Compound  Space group  experiment  Functional  Result
SrLuTcH6  #186  -  HSE06  calculated E_gap 3.4 eV
Pd4Be3Al  #123  -  r²SCAN  density ρ 8.37 g/cm^3; decomposition energy (negative if stable) 21 meV/atom; cohesive energy per atom 4.57 eV atom⁻¹; density of states at the Fermi level 0.32 per eV per atom
Zn2Ga7P9  #44  -  r²SCAN  calculated E_gap 0.0 eV
La2BeN2  I4/mmm  -  PBE  average volume per atom 17 A^3/atom
LiAs4O6Br  C2/m  -  HSE06  calculated smallest valence-to-conduction band separation at the same k-point 4.39 eV
cubic Cs3AlF6  -  -  r²SCAN  clamped-ion dielectric permittivity ε(∞) 2.21; min. optical phonon freq. (Γ point) -33 cm-1; maximum phonon frequency ω_max at Γ (with NAC) 623 cm-1
CsBrF2  C2/m  -  r²SCAN+rVV10  K_0 22 GPa
Nb2O5  #8  Nb2O5 (phase not stated): formation enthalpy = -455.2 kcal/mol (298 K, combustion calorimetry)  PBEsol  enthalpy of formation -2.7 eV atom⁻¹
RbPbF3  #161  -  G0W0 with spin-orbit coupling  calculated E_gap 6.2 eV
VGa3  I4/mmm  -  r²SCAN  average volume per atom 14 A^3/atom
KSr2GaTe4  #121  -  HSE06  enthalpy of formation -1.3 eV atom⁻¹
LiAu2Zn  Fm-3m  -  r²SCAN  enthalpy of formation -0.4 eV atom⁻¹
OsBeGe  #43  -  r²SCAN  calculated smallest valence-to-conduction band separation at the same k-point 1.06 eV
Ti4O5  #87  -  r²SCAN+rVV10  average volume per atom 10 A^3/atom
CsNa2LuF6  #4  -  r²SCAN  static k value 7
L10 ZrHg  -  volume = 20.65 Å³/atom (diffraction)  LDA  average volume per atom 20 A^3/atom